Formula	Symmetry	Case	Functional	Remark	Calculated energy band gap [eV]	observed
NaHTe	P4/nmm, No. 129	-	BEEF-vdW	doubtful: it relaxed to a cell whose proportions differ from the given one's by over 8%	2.18	-
C28H14Cl2N4	P-1, No. 2	-	rVV10	doubtful: the gap is so narrow that the bands may be crossed or inverted	0.10	-
C2H6Br5SeTa	Cmc21, No. 36	ε_biax = +0.8% in the (100) plane	r2SCAN+D3(BJ)	-	2.27	-
CuInSn	P4mm, No. 99	-	SCAN	-	0.00	-
C38H40Cl6N6O2S2	P-1, No. 2	-	LDA	-	0.62	-
Cr3C2	Cmcm, No. 63	+3% (001) biaxial strain, out-of-plane dimension fixed	HSE06	-	0.00	unstrained Cr3C2 (Pnma): band gap = 0 eV (metallic, no gap)
ordered MgSb0.5P1.5	Cmc21, No. 36	-	HSE06	-	1.62	-
AlS2	P-1, No. 2	-	HSE06+D3	-	2.51	-
MgGeO3	P21/m, No. 11	-	SCAN0	-	6.22	MgGeO3 (Pbca): optical gap = 5.68 eV (polycrystal, 295 K, diffuse reflectance)
MnSnS3	P21/m, No. 11	magnetic moments reversed on every other (010) plane	HSE06	-	0.36	-
W4Cr3ReSn4	Amm2, No. 38	-	HSE06	-	0.00	-
Ca2Ga2O5	Ima2, No. 46	+2.4% uniaxial deformation along [010], cell otherwise fixed	HSEsol	-	3.58	-